First-principles data

formula & space group & case & functional & remark & calculated smallest direct gap [eV] & experiment \\
\hline
Cr1 Mo3 O12 & Pm & under uniaxial strain of +0.5% in the [010] direction & vdW-DF2 & - & 1.332 & - \\
BaSnZr2O6 & Amm2 & - & HSE & - & 4.528 & - \\
Ga1 O6 Sc3 & R3 & +3% isotropic strain within the (11$\bar{2}$0) plane & PBEsol0 & - & 6.768 & - \\
As1 In2 P1 & P$\bar{4}$m2 & -1% isotropic strain within the (100) plane & B3PW91 & - & 1.280 & - \\
Cu1 K1 Na2 O2 & I4mm & - & GGA-PBE & - & 1.937 & - \\
In2SeS & - & sheet & HSE06@PBE & - & 2.286 & - \\
Mo1 Te2 & - & 2D form, uniaxial strain of +2.4% parallel to the shortest primitive vector & PBE0@PBE & - & 2.332 & - \\
Al4 S1 Se3 & P3m1 & using the Ga$_{4}$Se$_{3}$S cell parameters & HSE06@PBE & - & 2.817 & - \\
NbRhS4 & - & sheet & HSE & - & 0.901 & - \\
epsilon-FeSi & P2$_{1}$3 & +2.4% strain along [001], no Poisson relaxation & GGA-PBE & doubtful: the gap is so narrow that the bands may be crossed or inverted & 0.155 & unstrained FeSi (cubic FeSi (B20), P213): smallest direct gap 0.07 eV (single crystal, 7 K, spectroscopic ellipsometry) \\
CdHgS2 & Cm & -1% uniaxial strain along [100] & AM05 & - & 0.503 & - \\
O6 Pb1 Sr1 Zr2 & Pmm2 & +1.6% isotropic strain within the (010) plane & r²SCAN & - & 3.862 & - \\
cubic SrTiO$_{3}$ & - & under uniaxial strain of +1.5% in the [111] direction & GW (G₀W₀@PBE) & - & 3.472 & unstrained SrTiO3 (cubic perovskite, Pm-3m): smallest direct gap 3.77 eV (single crystal, 300 K, spectroscopic ellipsometry) \\
Sc2GaN3 & P-3m1 & - & GGA-PBE & - & 2.041 & - \\
anatase TiO$_{2}$ & I4$_{1}$/amd & -2.25% strain along [001], no Poisson relaxation & GW (G₀W₀@PBEsol) & - & 3.987 & unstrained TiO2 (anatase, I41/amd): smallest direct gap 3.5 eV \\
ideal beta-cristobalite SiO$_{2}$ & - & under uniaxial strain of +2.4% in the [111] direction & HSE06@PBE & - & 7.032 & unstrained SiO2 (P42/mnm): optical gap 8.75 eV (single crystal, 290 K, optical absorption threshold) \\
Ca1 O6 Sr1 Ti1 Zr1 & F$\bar{4}$3m & - & HSE & - & 3.960 & - \\
SnGeO4 & Pmn21 & +2% biaxial strain in the (010) plane, other dimensions held & HSE06@PBE & - & 1.784 & - \\
S1 Se1 Sn1 & P3m1 & under uniaxial strain of +1.2% in the [1$\bar{1}$00] direction & PBE0@PBE & - & 2.304 & - \\
Sr2PbSnO6 & C2/m & - & GGA-PBE & - & 0.903 & - \\
Ga1 In3 O6 & R3 & - & RPBE & - & 1.344 & - \\
Hf2 S4 Se2 Zr1 & P3m1 & +1% (0001) biaxial strain, out-of-plane dimension fixed & PBE0 & - & 2.754 & - \\
Al2 As1 In2 P1 Sb2 & Pmm2 & under uniaxial strain of -4.5% in the [100] direction & PBE0 & doubtful: the run may have ended in a false, metastable or unconverged electronic or spin state & 0.508 & - \\
Ca1 O6 Sr1 Ti2 & I4mm & - & r²SCAN & - & 2.580 & - \\
Al1 B1 N3 Sc1 & P3m1 & - & rev-vdW-DF2 & - & 2.709 & - \\
Ge1 In2 O7 Si1 & Cm & - & GGA-PBEsol & - & 2.562 & - \\
Al2 S1 Se1 & P$\bar{6}$m2 & -0.75% isotropic strain within the (0001) plane & HSE & - & 3.072 & - \\
Al1 Ga2 In3 N6 & Cm & - & LAK & - & 1.424 & - \\
As1 B3 P2 & I$\bar{4}$m2 & under uniaxial strain of -1% in the [100] direction & r²SCAN+D3(BJ) & - & 1.214 & - \\
CuAu-ordered Ga$_{2}$PAs & - & -1% isotropic strain within the (100) plane & GGA-PBEsol & - & 1.052 & GaP0.5As0.5 (alloy, F-43m): smallest direct gap 2.04 eV (polycrystal, 1e+17 carriers per cm³, 300 K, electroreflectance) \\
GeBi4Te7 & P-3m1 & -1.5% uniaxial strain along [0001], other dimensions held & WC & - & 0.323 & unstrained GeBi4Te7 (P-3m1): band gap 0.21 eV (electrical resistivity) \\
Ba2ZrTiO6 & P4/mmm & -1.5% biaxial strain in the (110) plane & PBE0 & - & 4.524 & - \\